crystal; space group; system; method; remark; result; experimental value
GaAl2B2P5; R3m, rhombohedral; -; HSE06; -; computed minimum direct energy gap 1.717 eV; -
La4Cu4O4SSe3; P4mm, tetragonal; -; TASK; -; computed minimum direct energy gap 2.334 eV; -
CaHSCl; P63mc, hexagonal; -; HSE06; -; computed minimum direct energy gap 5.290 eV; -
SrCaAgBi; F-43m, cubic; -; HSE06; doubtful; computed minimum direct energy gap 0.392 eV; -
MgZn4S3Se2; R3m, rhombohedral; -; HSE06; -; computed minimum direct energy gap 2.616 eV; -
SrZrO3; R-3c, rhombohedral; -; M05-2X; -; computed minimum direct energy gap 8.764 eV; -
wolframite-type ScNbO4; P2/c; -; HISS; -; computed minimum direct energy gap 6.129 eV; band gap 4.8 eV (monoclinic wolframite-type, powder, UV-vis diffuse reflectance)
NaBaTeF; P4/nmm; -; LDA; -; computed minimum direct energy gap 2.394 eV; -
Na2CuAs; Cmcm, orthorhombic; uniaxial [001] strain of +1%; HSE06; -; "computed minimum direct energy gap 1.338 eV; energy difference ΔE with respect to the unstrained lattice 0.296 meV per atom; axial stress under uniaxial loading (tensile positive) 0.443 GPa"; -
CuAlSe2; Pm, monoclinic; at 0.5 GPa; HSE06+D3(BJ); -; computed minimum direct energy gap 2.042 eV; CuAlSe2 (I-42d) at ambient pressure: band gap 2.67 eV (direct)
Ag2MgGeSeTe3; Cm, monoclinic; -; HSE06; -; "computed minimum direct energy gap 0.808 eV; hole effective mass (harmonic mean over directions) 0.268 m₀"; -
SnSi2; Imm2, orthorhombic; keeping the GeSi2 lattice; LDA; doubtful: the gap is so narrow that the bands may be crossed or inverted; computed minimum direct energy gap 0.401 eV; -
Pb4CdS3Se2; I4mm; +2.25% biaxial strain in the (110) plane, other dimensions held; HSE06; -; "computed minimum direct energy gap 1.263 eV; energy difference ΔE with respect to the unstrained lattice 8.396 meV per atom; average of the two in-plane principal stresses (tension taken as positive) 2.000 GPa"; -
In2SnTeO8; Cmmm, orthorhombic; at 6 GPa; HSE06; -; computed minimum direct energy gap 2.845 eV; -
vacancy-ordered double perovskite Cs2TeBr6; -; keeping the Cs2TeCl6 lattice; r2SCAN; -; computed minimum direct energy gap 2.290 eV; -
In4Al2As3Bi3; P3m1, trigonal; -; HISS+SOC; doubtful: the gap is so narrow that the bands may be crossed or inverted; computed minimum direct energy gap 0.062 eV; -
SrHN; I4mm, tetragonal; -; HSE06; -; computed minimum direct energy gap 3.045 eV; -
Cd2La2CuAgP4; Cm, monoclinic; -; HSE12; -; "computed minimum direct energy gap 1.112 eV; hole effective mass (harmonic mean over directions) 0.245 m₀"; -
Sn2Si3Ge5; R3m, rhombohedral; -; HSE06; -; "computed minimum direct energy gap 0.380 eV; hole effective mass (harmonic mean over directions) 0.109 m₀"; -
Al3P2Sb; P3m1, trigonal; -2.4% strain along the [11-20] axis, no transverse cell relaxation; HSE06; -; computed minimum direct energy gap 1.396 eV; -
SrBePH; P3m1, trigonal; keeping the CaBePH lattice; r2SCAN; -; computed minimum direct energy gap 2.763 eV; -
CdGaAsS; R3m, rhombohedral; -; evGW0@r2SCAN; -; computed minimum direct energy gap 1.654 eV; -
Ge5SiN8; F-43m, cubic; +1.5% biaxial strain parallel to (111), zero out-of-plane strain; HSE12s; -; computed minimum direct energy gap 3.212 eV; -
TiSi2C3; P3m1, trigonal; -; PBEsol; -; computed minimum direct energy gap 1.232 eV; -
PdSe2Br2Cl4; P-1, triclinic; at 6 GPa; rVV10; doubtful: the cells may differ in a second way, such as a distortion that only some of them made, so their differences needn't come from the stated change; computed minimum direct energy gap 1.115 eV; -
HfSn2S4Se2; P-3m1, trigonal; -; HISS; -; computed minimum direct energy gap 2.305 eV; -
BiPO4; Cmcm, orthorhombic; at 6 GPa; MVS; -; computed minimum direct energy gap 5.001 eV; -
Mg2PbSiAs4; I-4; -; HSE06; -; "computed minimum direct energy gap 1.300 eV; hole effective mass (harmonic mean over directions) 0.226 m₀; Hill-averaged shear modulus GH 26.32 GPa; aggregate Young's modulus Y (VRH) 68.18 GPa; elastic constant C11 81.49 GPa; elastic constant C12 42.16 GPa"; -
Cs3RbAs4H4; P1, triclinic; at 3 GPa; PBEsol; -; computed minimum direct energy gap 0.192 eV; -
SrLa2S2H4; I4/mmm; on the lattice of SrAc2S2H4; M06-2X; -; computed minimum direct energy gap 5.218 eV; -
Sc4Se3STe2; C2, monoclinic; -1% (010) biaxial strain; HSE03+SOC; -; "computed minimum direct energy gap 1.670 eV; energy difference ΔE with respect to the unstrained lattice 2.108 meV per atom; average of the two in-plane principal stresses (tension taken as positive) -1.291 GPa"; -
Lu2BiSbO6; R3; -; HSE06; -; computed minimum direct energy gap 4.184 eV; -